DFT results

formula  symmetry  measured  method  remark  result
KIn(C$_{2}$O$_{4}$)$_{2}$·4H$_{2}$O  I4$_{1}$/a  -  HSE06  -  electronic part of the relative permittivity (ε$_{el}$) 2.37; refr. index 1.54; Δn 0.001; below-gap reflectance 0.045; high-frequency polarizability α$_{∞}$ 19.9 Å³ per formula unit
Ag$_{3}$Bi$_{3}$TiSe$_{8}$  R$\bar{3}$m  -  HSE06  -  electronic part of the relative permittivity (ε$_{el}$) 17.1; refr. index 4.13; Δn 1.038; below-gap reflectance 0.372; high-frequency polarizability α$_{∞}$ 75.9 Å³ per formula unit
MgTa$_{2}$O$_{6}$  Pmn2$_{1}$  MgTa2O6 (P42/mnm): refractive index = 2.18 (along c, direct focusing in a polarizing microscope)  r2SCAN  -  electronic part of the relative permittivity (ε$_{el}$) 4.83; ε$_{ion}$ 68.5; refr. index 2.20; Δn 0.108; below-gap reflectance 0.140; high-frequency polarizability α$_{∞}$ 14.2 Å³ per formula unit
Nd2Mo2O7  I41/a  -  HSE06  -  electronic part of the relative permittivity (ε$_{el}$) 6.03; refr. index 2.45; Δn 0.012; below-gap reflectance 0.177; high-frequency polarizability α$_{∞}$ 21.8 Å³ per formula unit
CaNb2F12  C2  -  HSE06  -  electronic part of the relative permittivity (ε$_{el}$) 2.19; refr. index 1.48; Δn 0.007; below-gap reflectance 0.037; high-frequency polarizability α$_{∞}$ 14.4 Å³ per formula unit
W2MoTe2Se4  P-6m2  -  HSE06  -  electronic part of the relative permittivity (ε$_{el}$) 12.2; refr. index 3.49; Δn 1.519; below-gap reflectance 0.308; high-frequency polarizability α$_{∞}$ 38.8 Å³ per formula unit
AmI$_{2}$  P2$_{1}$/c  -  HSE06  -  electronic part of the relative permittivity (ε$_{el}$) 4.83; refr. index 2.20; Δn 0.073; below-gap reflectance 0.140; high-frequency polarizability α$_{∞}$ 15.7 Å³ per formula unit
Ba$_{2}$LaAuO$_{6}$  Fm$\bar{3}$m  -  HSE06  -  electronic part of the relative permittivity (ε$_{el}$) 5.16; refr. index 2.27; Δn 0.000; below-gap reflectance 0.151; high-frequency polarizability α$_{∞}$ 22.1 Å³ per formula unit
CoO  R$\bar{3}$m  CoO (Fm-3m): electronic permittivity = 5.3 (experimental column of Table I), refractive index = 2.3 (at 589 nm)  HSE06  -  electronic part of the relative permittivity (ε$_{el}$) 4.91; refr. index 2.22; Δn 0.012; below-gap reflectance 0.143; high-frequency polarizability α$_{∞}$ 2.61 Å³ per formula unit
Ba$_{3}$Ti$_{2}$O$_{7}$  I4/mmm  -  HSE06  -  electronic part of the relative permittivity (ε$_{el}$) 4.68; refr. index 2.16; Δn 0.033; below-gap reflectance 0.135; high-frequency polarizability α$_{∞}$ 22.5 Å³ per formula unit
BaTeS$_{2}$  Imm2  -  HSE06  -  electronic part of the relative permittivity (ε$_{el}$) 5.35; refr. index 2.31; Δn 0.279; below-gap reflectance 0.157; high-frequency polarizability α$_{∞}$ 17.2 Å³ per formula unit
C$_{2}$H$_{14}$F$_{2}$Fe$_{2}$N$_{2}$O$_{10}$S$_{2}$  P$\bar{1}$  -  HSE06  -  electronic part of the relative permittivity (ε$_{el}$) 2.44; refr. index 1.56; Δn 0.028; below-gap reflectance 0.048; high-frequency polarizability α$_{∞}$ 23.1 Å³ per formula unit
Zr$_{2}$TiNi$_{4}$Sb$_{4}$  I$\bar{4}$2m  -  r2SCAN  -  electronic part of the relative permittivity (ε$_{el}$) 18.8; ε$_{ion}$ 4.37; refr. index 4.34; Δn 0.050; below-gap reflectance 0.391; high-frequency polarizability α$_{∞}$ 43.9 Å³ per formula unit
As$_{2}$TeSe$_{2}$  R3m  -  r2SCAN and r2SCAN+rVV10  -  electronic part of the relative permittivity (ε$_{el}$) 31.4; ε$_{ion}$ 668; refr. index 5.61; Δn 1.946; below-gap reflectance 0.486; high-frequency polarizability α$_{∞}$ 26.9 Å³ per formula unit
O1-NiO$_{2}$  -  -  r2SCAN+U and r2SCAN+U+rVV10  -  electronic part of the relative permittivity (ε$_{el}$) 9.81; ε$_{ion}$ 2.98; refr. index 3.13; Δn 1.509; below-gap reflectance 0.266; high-frequency polarizability α$_{∞}$ 5.15 Å³ per formula unit
antifluorite Rb$_{2}$S  -  -  HSE06  -  electronic part of the relative permittivity (ε$_{el}$) 2.92; refr. index 1.71; Δn 0.000; below-gap reflectance 0.068; high-frequency polarizability α$_{∞}$ 10.7 Å³ per formula unit
SrAl$_{2}$Te$_{4}$  I422  -  r2SCAN and r2SCAN+rVV10  -  electronic part of the relative permittivity (ε$_{el}$) 6.60; ε$_{ion}$ 4.32; refr. index 2.57; Δn 0.283; below-gap reflectance 0.193; high-frequency polarizability α$_{∞}$ 35.9 Å³ per formula unit
α-LaS2  P21/c  -  HSE06  -  electronic part of the relative permittivity (ε$_{el}$) 7.02; refr. index 2.65; Δn 0.215; below-gap reflectance 0.204; high-frequency polarizability α$_{∞}$ 11.2 Å³ per formula unit
SrGaGeH  P3m1  -  HSE06  -  electronic part of the relative permittivity (ε$_{el}$) 12.7; refr. index 3.57; Δn 0.644; below-gap reflectance 0.316; high-frequency polarizability α$_{∞}$ 14.6 Å³ per formula unit
NiV$_{2}$O$_{6}$  P$\bar{3}$1m  -  HSE06  -  electronic part of the relative permittivity (ε$_{el}$) 7.85; refr. index 2.80; Δn 0.676; below-gap reflectance 0.225; high-frequency polarizability α$_{∞}$ 14.6 Å³ per formula unit
KCeSiS$_{4}$  P2$_{1}$  -  HSE06  -  electronic part of the relative permittivity (ε$_{el}$) 4.29; refr. index 2.07; Δn 0.251; below-gap reflectance 0.122; high-frequency polarizability α$_{∞}$ 22.0 Å³ per formula unit
AgInS$_{2}$  R$\bar{3}$m  AgInS2 (chalcopyrite, I-42d): refractive index = 2.5  r2SCAN  -  electronic part of the relative permittivity (ε$_{el}$) 9.45; ε$_{ion}$ 15.2; refr. index 3.07; Δn 0.008; below-gap reflectance 0.259; high-frequency polarizability α$_{∞}$ 14.1 Å³ per formula unit
MoTe$_{2}$  P$\bar{6}$m2  MoTe2 (2H, P63/mmc): electronic permittivity = 8.4 (along c, 77 K, derived from reflectance at 1.6 um, liquid-nitrogen temperature), refractive index = 4.84 (at 1550 nm, in the basal plane, spectroscopic ellipsometry); MoTe2 (P63/mmc): size of the birefringence = 1.54 (roughly, negative, for light of 1,550 nm, by spectroscopic ellipsometry, on exfoliated multilayer flakes)  r2SCAN and r2SCAN+rVV10  -  electronic part of the relative permittivity (ε$_{el}$) 15.2; ε$_{ion}$ 1.09; refr. index 3.90; Δn 1.475; below-gap reflectance 0.350; high-frequency polarizability α$_{∞}$ 15.4 Å³ per formula unit
BaSrTi2N4  P4mm  -  HSE06  -  electronic part of the relative permittivity (ε$_{el}$) 6.67; refr. index 2.58; Δn 0.120; below-gap reflectance 0.195; high-frequency polarizability α$_{∞}$ 19.1 Å³ per formula unit
ZnC$_{6}$H$_{2}$O$_{4}$N$_{2}$·2H$_{2}$O  P$\bar{1}$  -  HSE06  -  electronic part of the relative permittivity (ε$_{el}$) 2.84; refr. index 1.69; Δn 0.384; below-gap reflectance 0.065; high-frequency polarizability α$_{∞}$ 17.4 Å³ per formula unit
CaHfN$_{2}$  R$\bar{3}$m  -  r2SCAN  -  electronic part of the relative permittivity (ε$_{el}$) 8.10; ε$_{ion}$ 54.8; refr. index 2.85; Δn 0.262; below-gap reflectance 0.230; high-frequency polarizability α$_{∞}$ 8.72 Å³ per formula unit
Na$_{4}$IrO$_{4}$  I4/m  -  HSE06  -  electronic part of the relative permittivity (ε$_{el}$) 3.52; refr. index 1.87; Δn 0.328; below-gap reflectance 0.093; high-frequency polarizability α$_{∞}$ 12.9 Å³ per formula unit
zircon-type ScPO$_{4}$  I4$_{1}$/amd  -  r2SCAN  -  electronic part of the relative permittivity (ε$_{el}$) 3.55; ε$_{ion}$ 7.46; refr. index 1.88; Δn 0.128; below-gap reflectance 0.094; high-frequency polarizability α$_{∞}$ 6.90 Å³ per formula unit
MgHgS$_{2}$  P3m1  -  r2SCAN  -  electronic part of the relative permittivity (ε$_{el}$) 5.72; ε$_{ion}$ 5.68; refr. index 2.39; Δn 0.087; below-gap reflectance 0.168; high-frequency polarizability α$_{∞}$ 14.2 Å³ per formula unit
rhombohedral Ba2LaRuO6  R-3, No. 148  -  r2SCAN and HSE06  -  electronic part of the relative permittivity (ε$_{el}$) 4.99; ε$_{ion}$ 23.6; refr. index 2.23; Δn 0.007; below-gap reflectance 0.146; high-frequency polarizability α$_{∞}$ 21.4 Å³ per formula unit
Sr$_{5}$Al$_{2}$F$_{16}$  Ccce  -  r2SCAN  has imaginary modes  electronic part of the relative permittivity (ε$_{el}$) 2.09; ε$_{ion}$ 5.71; refr. index 1.45; Δn 0.010; below-gap reflectance 0.033; high-frequency polarizability α$_{∞}$ 20.9 Å³ per formula unit
Na$_{4}$CoAuO$_{5}$  Cmcm  -  r2SCAN+U and HSE06  has imaginary modes  electronic part of the relative permittivity (ε$_{el}$) 3.45; refr. index 1.86; Δn 0.236; below-gap reflectance 0.090; high-frequency polarizability α$_{∞}$ 15.3 Å³ per formula unit; max. polar LO freq. 769 cm-1